DFT results

[DFT-r2SCAN] CsKU2Si4O14 in Amm2: net magnetic moment = 0.00 μB per atom
[DFT-PBE] Sc3Ti3Al2Ge2 in #11: net magnetic moment = 0.00 μB per atom
[r2SCAN+U] CoFeF8 in #2: net magnetic moment = 0.00 μB per atom
[DFT-r2SCAN] NaRu(PO4)2 in #12: net magnetic moment = 0.00 μB per atom
[DFT-PBE] V2Si in #140: net magnetic moment = 0.00 μB per atom
[DFT-r2SCAN] Li2CaF4 in Cmcm: net magnetic moment = 0.00 μB per atom
[DFT-PBE] SmAgGe in P-62m (remark: 4f moments left out): net magnetic moment = 0.00 μB per atom
[DFT-r2SCAN] YFe6Ga6 in Immm: net magnetic moment = 1.01 μB per atom [experiment: YFe6Ga6 (alloy, I4/mmm): saturation moment per atom = 0.6615 μB (magnetization)]
[r2SCAN+U+rVV10] Ca4FeO5 in R-3m: net magnetic moment = 0.00 μB per atom
[r2SCAN+U] BaFeO3 in #63: net magnetic moment = 0.00 μB per atom [experiment: BaFeO3 (cubic perovskite, Pm-3m): saturation moment per atom = 0.7 μB (powder, in a saturating field, magnetisation)]
[DFT-r2SCAN] CeIrSn in #189: net magnetic moment = 0.06 μB per atom
[DFT-r2SCAN] Ni3Ga4 in #123: net magnetic moment = 0.00 μB per atom
[DFT-r2SCAN] KAuHg in #74: net magnetic moment = 0.00 μB per atom
[DFT-PBE] Ta3Ni3B2P in #189: net magnetic moment = 0.00 μB per atom
[DFT-r2SCAN] CsInSn2Te6 in P1: net magnetic moment = 0.00 μB per atom
[DFT-PBE] Ta2RePd in #123: net magnetic moment = 0.00 μB per atom